Within r2SCAN+U, CoTa₂O₆ in P4₂/mnm is found to have a calculated smallest valence-to-conduction band separation at the same k-point of 3.17 eV and a calculated energy gap including spin-orbit interaction of 3.13 eV. In the lab, it shows a band gap of 3.22 eV (trirutile, powder, UV-Vis diffuse reflectance) and an optical gap of 3.22 eV (taking the gap as direct, at an unstated temperature, by diffuse reflectance, on a powder).

Ga₂GeS in I-42d was studied in r2SCANh, where its calculated smallest valence-to-conduction band separation at the same k-point equals 1.71 eV, its calculated energy gap including spin-orbit interaction equals 1.69 eV, its theoretical density equals 4.62 g cm⁻³ and its energy relative to the most stable decomposition products equals 9 meV/atom.

Li₃Lu₃Te₂O₁₂ in Ia-3d was studied in HSE06 hybrid DFT, where its calculated smallest valence-to-conduction band separation at the same k-point equals 5.37 eV, its calculated energy gap including spin-orbit interaction equals 5.37 eV, its theoretical density equals 7.35 g cm⁻³ and its energy relative to the most stable decomposition products equals -21 meV/atom.

Within HSE06 hybrid DFT, InMoS₃ in P312 is found to have a calculated smallest valence-to-conduction band separation at the same k-point of 1.63 eV.

Ag₂SnTeS₂ in Imm2 was studied in HSE06 hybrid DFT, where its calculated smallest valence-to-conduction band separation at the same k-point equals 0.94 eV.

MgMoO₄ in I4₁32 was studied in r2SCAN+U, where its calculated smallest valence-to-conduction band separation at the same k-point equals 4.24 eV. In experiments on MgMoO4 (C2/m), the band gap is 4.97 eV (single crystal, optical absorption edge).

CsIr3Te8 in P-1 was studied in HSE06 hybrid DFT, where its calculated smallest valence-to-conduction band separation at the same k-point equals 0.82 eV.

Within r2SCAN meta-GGA, LiLaTi₂Te₆ in Cmc2₁ is found to have a calculated smallest valence-to-conduction band separation at the same k-point of 0.48 eV.

Within HSE06 hybrid DFT, Ba2In3GaP4 in P3m1 is found to have a calculated smallest valence-to-conduction band separation at the same k-point of 0.59 eV.

Within HSE06 hybrid DFT, HfSnO4 in P-421m is found to have a calculated smallest valence-to-conduction band separation at the same k-point of 4.42 eV and a calculated energy gap including spin-orbit interaction of 4.42 eV.

Within HSE06 hybrid DFT, wurtzite ZnSe in P63mc is found to have a calculated smallest valence-to-conduction band separation at the same k-point of 2.52 eV and a calculated energy gap including spin-orbit interaction of 2.38 eV. Measurements on it find a band gap of 2.8 eV (wurtzite, 300 K, direct) and a band gap of 2.83 eV (wurtzite).

Ag3PS4 in Pmn21 was studied in HSE06 hybrid DFT, where its calculated smallest valence-to-conduction band separation at the same k-point equals 2.24 eV. In the lab, it shows an optical gap of 2.43 eV (at room temperature, by diffuse reflectance).

NaAcO2 in P21/c was studied in HSE06 hybrid DFT, where its calculated smallest valence-to-conduction band separation at the same k-point equals 4.71 eV and its calculated energy gap including spin-orbit interaction equals 4.62 eV.

Within r2SCAN+U, CoAuO₂ in P6₃/mmc is found to have a calculated smallest valence-to-conduction band separation at the same k-point of 1.56 eV.

Within HSE06 hybrid DFT, Cs₄ZnBeSn₂Te₈ in Cc is found to have a calculated smallest valence-to-conduction band separation at the same k-point of 1.16 eV.

Within HSE06+D3, AlTeBr in Pbca is found to have a calculated smallest valence-to-conduction band separation at the same k-point of 3.94 eV, a theoretical density of 4.16 g cm⁻³ and an energy relative to the most stable decomposition products of 13 meV/atom.

AlTa₃O₆ in P6₃22 was studied in HSE06 hybrid DFT, where its calculated smallest valence-to-conduction band separation at the same k-point equals 2.65 eV.

La3Cu3Bi4 in I-43d was studied in HSEsol, where its calculated smallest valence-to-conduction band separation at the same k-point equals 0.59 eV, its theoretical density equals 9.71 g cm⁻³ and its energy relative to the most stable decomposition products equals -37 meV/atom.

Pt₂TiO₆ in P2/m was studied in HSE06 hybrid DFT, where its calculated smallest valence-to-conduction band separation at the same k-point equals 3.06 eV, its theoretical density equals 6.03 g cm⁻³ and its energy relative to the most stable decomposition products equals 59 meV/atom.

Within r2SCAN+U, NiGe2O5 in R3 is found to have a calculated smallest valence-to-conduction band separation at the same k-point of 2.53 eV.

Rb₂LiTaO₄ in Pca2₁ was studied in r2SCANh, where its calculated smallest valence-to-conduction band separation at the same k-point equals 5.65 eV and its theoretical density equals 5.00 g cm⁻³.

Ca₃SnSe₂S₂ in P4/mmm was studied in HSE06 hybrid DFT, where its calculated smallest valence-to-conduction band separation at the same k-point equals 0.20 eV.

Within HSE06 hybrid DFT, CuAlS₂ in P4₁2₁2 is found to have a calculated smallest valence-to-conduction band separation at the same k-point of 3.25 eV, a theoretical density of 3.28 g cm⁻³ and an energy relative to the most stable decomposition products of 51 meV/atom. In experiments on CuAlS2 (I-42d), the band gap is 3.5 eV (optical absorption and thermoreflectance) and the density is 3.45 g/cm³.

Within HSE06 hybrid DFT, BaLaAlTiO₆ in F-43m is found to have a calculated smallest valence-to-conduction band separation at the same k-point of 4.52 eV, a calculated energy gap including spin-orbit interaction of 4.50 eV, a theoretical density of 6.34 g cm⁻³ and an energy relative to the most stable decomposition products of 54 meV/atom.

NaZnMoO₄(OH) in Pnma was studied in HSE06 hybrid DFT, where its calculated smallest valence-to-conduction band separation at the same k-point equals 4.83 eV and its calculated energy gap including spin-orbit interaction equals 4.62 eV.

Ga2BiSb2 in Cmc21 was studied in r2SCAN meta-GGA, where its calculated smallest valence-to-conduction band separation at the same k-point equals 0.91 eV.

InZrF₅ in Cmce was studied in HSE06 hybrid DFT, where its calculated smallest valence-to-conduction band separation at the same k-point equals 4.14 eV.

CaPtO₃ in P2₁/m was studied in r2SCAN meta-GGA, where its calculated smallest valence-to-conduction band separation at the same k-point equals 1.29 eV.

Within HSE06 hybrid DFT, Bi₃CdGe₃As₅O₂₄ in P3 is found to have a calculated smallest valence-to-conduction band separation at the same k-point of 4.01 eV, a theoretical density of 6.78 g cm⁻³ and an energy relative to the most stable decomposition products of 20 meV/atom.

RbAuO2 in Pmmm was studied in HSE06 hybrid DFT, where its calculated smallest valence-to-conduction band separation at the same k-point equals 3.35 eV.

Ga₂AlAs₃ in C2 was studied in HSEsol, where its calculated smallest valence-to-conduction band separation at the same k-point equals 1.92 eV and its theoretical density equals 4.84 g cm⁻³.

Within HSE06 hybrid DFT, BaCeO3 in Pnma is found to have a calculated smallest valence-to-conduction band separation at the same k-point of 4.13 eV. As measured, BaCeO3 (Pnma) has an optical gap of 3.1 eV (powder, onset of absorption edge, air-annealed, optical transmission).